First-principles data

## trigonal SnHfS2Se2 (P3m1, No. 156), -3% biaxial strain in the (0001) plane
PBEsol0 results
calculated band gap: 1.69 eV

## CaF2-type NiSi2, -2% uniaxial strain along [111]
LDA results
density of states within about 0.2 eV of the Fermi level: 0.290 states/eV per atom
mean Fermi velocity: 6.532 10⁵ m/s
energy relative to the unstrained cell: 3.698 meV/atom
uniaxial stress, positive in tension: -4.750 GPa

## rhombohedral CoRh (R-3m, No. 166), +1% uniaxial strain along [11-20]
PBE results
lattice constant c: 12.72 Å
density: 10.38 g/cm³
mean distance to the nearest neighbour: 2.616 Å
shortest distance from Rh to its first shell of neighbours: 2.616 Å
longest distance from Rh to its first shell of neighbours: 2.675 Å
mean transverse strain: -0.262 %

## cubic HgF (F-43m, No. 216)
r2SCAN+D3(BJ) results
volume: 21.4 Å³/atom
expt.: HgF (I4/mmm): volume 18.25 Å³/atom (diffraction)

## TiNb3O8 (Immm), -2% biaxial strain in the (001) plane
CHGNet 0.3.0 (machine-learned potential) results
volume: 11.6 Å³/atom

## tetragonal ZrNbSi2O8 (I-4m2, No. 119), -1.5% biaxial strain in the (110) plane
PBE results
remark: doubtful
density of states within about 0.4 eV of the Fermi level: 0.226 states/eV per atom

## rhombohedral GaIn3As4 (R3m, No. 160), +1.6% biaxial strain in the (0001) plane
r2SCAN results
lattice constant a: 4.312 Å
lattice constant c: 41.29 Å
density: 5.348 g/cm³
mean distance to the nearest neighbour: 2.589 Å
shortest distance from Ga to its first shell of neighbours: 2.457 Å
longest distance from Ga to its first shell of neighbours: 2.590 Å

## orthorhombic Pb3Sn9O16 (C222, No. 21)
r2SCAN results
volume: 17.6 Å³/atom

## cubic perovskite ZrBaO3, +1% biaxial strain in the (111) plane
LAK results
calculated band gap: 3.66 eV
expt.: unstrained ZrBaO3 (cubic perovskite, Pm-3m): band gap 4.8 eV (powder, UV-visible spectroscopy)

## orthorhombic Al2Ga (Immm, No. 71)
PBE results
lattice constant a: 2.925 Å
lattice constant b: 4.101 Å
lattice constant c: 8.543 Å
density: 4.009 g/cm³
mean distance to the nearest neighbour: 2.835 Å

## orthorhombic ZnPd2 (Cmcm, No. 63), at 8 GPa
PBEsol results
volume: 13.6 Å³/atom

## FeSi-type RuSi (P213, No. 198)
HSE06 results
remark: doubtful: the step to a band edge, which was taken from another method's bands, may not hold here
calculated band gap: 0.62 eV
expt.: band gap 0.26 eV (electrical transport)

## monoclinic MoNi5O8 (C2/m, No. 12)
r2SCAN results
calculated gap between filled and empty bands at the mesh's k-points, which can be wider than the band gap (0 if under 0.1 eV): 0.60 eV

## Pb2SSe, freestanding sheet
HSE06@PBE results
remark: doubtful
electron affinity: 2.86 eV

## SiGe5P8 (Cc)
PET-OMat-S+D3(BJ) (machine-learned potential) results
volume: 20.7 Å³/atom

## tetragonal Co2RuTa (P4/mmm, No. 123)
PBEsol results
volume: 12.5 Å³/atom

## hexagonal NbTa2N3 (P-6, No. 174), +1% biaxial strain in the (10-10) plane, other dimensions held
LDA results
remark: doubtful
density of states within about 0.2 eV of the Fermi level: 0.112 states/eV per atom

## trigonal Zn8CdMgO10 (P3m1, No. 156)
PBEsol results
lattice constant a: 3.266 Å
lattice constant c: 26.52 Å
density: 5.557 g/cm³
mean distance to the nearest neighbour: 1.982 Å
shortest distance from O to its first shell of neighbours: 1.950 Å
longest distance from O to its first shell of neighbours: 2.213 Å

## CSi9 (I-4)
PET-OMat-S (machine-learned potential) results
elastic constant C44: 83.37 GPa
Poisson's ratio (Hill average): 0.220
Vickers hardness (empirical estimate): 10.31 GPa
longitudinal speed of sound in a polycrystal: 8.800 km/s
transverse speed of sound in a polycrystal: 5.270 km/s
elastic Debye temperature: 663.8 K

## MoSe2, sheet, +2.4% uniaxial strain in its plane, at right angles to a shortest lattice vector, other dimensions held
PW91 results
mean electron mass: 0.51 m_e

## rhombohedral ZnHgSeTe (R3m, No. 160), -3% biaxial strain in the (10-10) plane
PBEsol results
lowest optical phonon at the zone centre (negative if imaginary): 19.74 cm⁻¹

## monoclinic AlInO3 (Cm, No. 8), -0.8% biaxial strain in the (010) plane
PBEsol results
mean electron mass: 0.26 m_e

## monoclinic Ni3PdSi4 (Pm, No. 6), +1.5% biaxial strain in the (001) plane
PBEsol results
volume: 12.7 Å³/atom

## CaCd3Zn2S6 (P3m1)
PET-MAD-S 1.6 (machine-learned potential) results
volume: 24.2 Å³/atom

## TiV2RuO6 (R3), -0.5% biaxial strain in the (0001) plane
PBEsol results
calculated band gap: 0.00 eV

## WSeTe, freestanding sheet, +1.6% biaxial strain in its plane
Stillinger-Weber (force field) results
energy relative to the unstrained cell: 6.606 meV/atom
mean in-plane stress, positive in tension: 1.900 N/m

## hexagonal SnSe (P63mc, No. 186)
r2SCAN+rVV10 results
energy relative to the Pnma structure: 209.1 meV/atom

## SnReSe4 (P2/m)
LDA results
density of states within about 0.2 eV of the Fermi level: 0.778 states/eV per atom
spin polarisation near the Fermi level: 11.32 %
largest spin moment on one atom: 0.335 μB

## monoclinic Ti2TaHf3N6 (C2/m, No. 12), -4.5% biaxial strain in the (001) plane, other dimensions held
r2SCAN results
density of states within about 0.4 eV of the Fermi level: 0.354 states/eV per atom
energy relative to the unstrained cell: 114.1 meV/atom
mean in-plane stress, positive in tension: -41.92 GPa

## trigonal ZrHf2S6 (P-3m1, No. 164), -1.5% biaxial strain in the (0001) plane
PBE+D3(BJ) results
energy relative to the unstrained cell: 5.474 meV/atom
mean in-plane stress, positive in tension: -2.668 GPa

## cubic ThO2, +1% biaxial strain in the (001) plane
LDA results
remark: doubtful
hole mass (harmonic mean over directions): 1.252 m_e

## orthorhombic NbAlO4 (Cmmm, No. 65)
PBE results
volume: 10.6 Å³/atom